When LaLuO2 (R-3m, no. 166) is calculated with SevenNet-l3i5 (machine-learned potential), the arithmetic mean of the Voigt and Reuss shear moduli is 46.89 GPa, the Young's modulus (Voigt–Reuss–Hill average) is 123.3 GPa, the second-order elastic constant C11 is 233.6 GPa, the second-order elastic constant C12 is 110.7 GPa, the second-order elastic constant C13 is 47.28 GPa and the second-order elastic constant C33 is 159.5 GPa. We ran HSE06 hybrid DFT on quaternary Heusler SnNiCoMn (F-43m, no. 216) (+1% biaxial strain parallel to (001), zero out-of-plane strain) and found that its electronic DOS in a window of about ±0.2 eV centered on the Fermi energy is 0.174 states/eV per atom, its spin polarisation of the electronic states near the Fermi level is 43.28 %, its highest spin moment of any atom is 4.150 μ_B, its E_strain is 2.306 meV per atom and its average in-plane stress (σxx + σyy)/2 (tensile > 0) is 2.618 GPa. When GaAlZn2Ag2S6 (P1, no. 1) is calculated with PET-MAD-S 1.6 (machine-learned potential), the lowest optical phonon frequency at Γ (imaginary shown as negative) is 41.28 cm-1. When SnTi2O6 (P-31m, no. 162) is calculated with rigid-ion Morse (force field), the second-order elastic constant C44 is 129.1 GPa, the Poisson's ratio (Hill) is 0.259, the polycrystalline longitudinal sound velocity is 8.436 km/s, the isotropic aggregate VS is 4.811 km/s and the elastic Debye temperature θD is 717.1 K. We ran r2SCAN meta-GGA on RhNiF6 (R-3, no. 148) (biaxial ε∥ = -1.2%, (0001) plane) and found that its relative change in the (0001) interplanar spacing is 0.942 %. When vacancy-ordered double perovskite cesium hafnium bromide is calculated with r2SCAN meta-GGA, the formation energy is -2.0 eV per atom. Experiment gives it a formation enthalpy of -1793 kJ/mol (298 K). We ran DFT (PBEsol) on Au2AgPdIn2 (P-4m2) and found that its volume per atom is 21 Å3/atom. We ran r2SCAN meta-GGA on NiCuBa2O4 (C2/m, no. 12) and found that its lowest optical phonon frequency at Γ (imaginary shown as negative) is 51.15 cm-1. When AlGa4PAs4 (R3m, no. 160) is calculated with DFT (PBEsol), the effective mass of electrons is 0.06 m_0. When Pd10TaZr (C2/m, no. 12) is calculated with r2SCAN meta-GGA, the lowest optical phonon frequency at Γ (imaginary shown as negative) is 74.40 cm-1. We ran HSE06 hybrid DFT on Cu4Zn2Si2Se5S3 (P1) and found that its calculated band-gap energy is 2.1 eV. We ran r2SCAN meta-GGA on Al3Ga2N5 (Imm2, no. 44) and found that its unit cell dimension a is 3.129 angstrom, its unit-cell parameter b is 15.64 angstrom, its c is 4.416 angstrom, its D_calc is 4.463 g/cm3, its mean NN distance is 1.899 angstrom and its smallest first-neighbour distance of nitrogen is 1.884 angstrom. We ran LDA+U on Zn2Hg2MgS5 (Imm2, no. 44) and found that its volume per atom is 21 Å3/atom. We ran DFT-LDA on Si2CGe (I-42d, no. 122) and found that its volume per atom is 15 Å3/atom. When Cd5S3Te2 (I-4m2, no. 119) (-0.75% axial strain in the [001] direction) is calculated with HSE06 hybrid DFT, the volume per atom is 29 Å3/atom. When AlMgSc (Imma, no. 74) is calculated with HISS (remark: without LO-TO splitting), the highest-frequency Γ mode without LO–TO splitting is 440 cm-1. When Au6BSn2 (Fm-3m) is calculated with GAM, the formation energy is 0.2 eV per atom. When Co3BeTa2 (R-3m, no. 166) is calculated with MACE-MPA-0 (machine-learned potential), the volume per atom is 12 Å3/atom. When Ga5P3Sb2 (R3m) is calculated with DFT (PBEsol), the second-order elastic constant C44 is 34.96 GPa, the Poisson's ratio (Hill) is 0.257, the empirically predicted hardness HV is 5.802 GPa, the polycrystalline longitudinal sound velocity is 4.909 km/s, the isotropic aggregate VS is 2.807 km/s and the elastic Debye temperature θD is 325.0 K. When ZnIn3AsTe4 (P1) (on the lattice of ZnIn3AsSe4) is calculated with HISS, the calculated lowest direct bandgap is 2.145 eV. When ZrHfSe2Te2 (P-3m1, no. 164) (biaxial ε∥ = -0.5%, (0001) plane) is calculated with optB88-vdW, the electronic DOS in a window of about ±0.2 eV centered on the Fermi energy is 0.273 states/eV per atom, the E_strain is 0.555 meV per atom and the average in-plane stress (σxx + σyy)/2 (tensile > 0) is -0.550 GPa. When Cr2NbC2N (Amm2, no. 38) is calculated with PET-OMat-S (machine-learned potential), the arithmetic mean of the Voigt and Reuss shear moduli is 216.1 GPa, the Young's modulus (Voigt–Reuss–Hill average) is 531.5 GPa, the Poisson's ratio (Hill) is 0.230, the polycrystalline longitudinal sound velocity is 9.359 km/s, the isotropic aggregate VS is 5.544 km/s and the elastic Debye temperature θD is 871.0 K. We ran HSE06 hybrid DFT on K2H2S (C2/c, no. 15) and found that its average S-site bond length (10 nearest neighbors) is 3.240 angstrom. We ran RPA@r2SCAN on CuLiSe (F-43m, no. 216) and found that its formation energy is -0.8 eV per atom. We ran HSEsol on PtAg3 (Pm-3m) (+3% uniaxial strain along [111]) and found that its electronic DOS in a window of about ±0.2 eV centered on the Fermi energy is 0.245 states/eV per atom, its E_strain is 6.586 meV per atom and its σ (uniaxial, tension positive) is 4.691 GPa. We ran r2SCAN meta-GGA on PdZr6Si2 (P-62m, no. 189) and found that its electronic DOS in a window of about ±0.2 eV centered on the Fermi energy is 0.942 states/eV per atom. When SnRbP (R3m, no. 160) is calculated with DFT (PBEsol) (remark: without LO-TO splitting), the highest-frequency Γ mode without LO–TO splitting is 295 cm-1. We ran r2SCAN+SOC on TiZn2 (P-3m1) and found that its volume per atom is 15 Å3/atom. In experiments on TiZn2 (P63/mmc), the volume is 15.19 Å³/atom (diffraction). When AgAuTlBiCl6 (R3) is calculated with DFT (PBEsol), the maximum zone-centre phonon frequency ω_max of the modelled cell is 258.1 cm-1. When VRh2Pt (P4/mmm) is calculated with LAK (remark: doubtful: the average over energy may be far from the value at the Fermi level itself, and can even change the other way), the electronic DOS in a window of about ±0.2 eV centered on the Fermi energy is 0.894 states/eV per atom. We ran HSE06+D3(BJ) on BiYO2I2 (P4mm, no. 99) (biaxial ε∥ = +1%, (001) plane) and found that its calculated lowest direct bandgap is 3.075 eV, its E_strain is 2.113 meV per atom and its average in-plane stress (σxx + σyy)/2 (tensile > 0) is 1.462 GPa. We ran r2SCAN+D3(BJ)-ATM on CuIn2O4 (P4/ncc, no. 130) (cell parameters taken from Bi2CuO4) and found that its net magnetization is 0.1 μ_B/atom.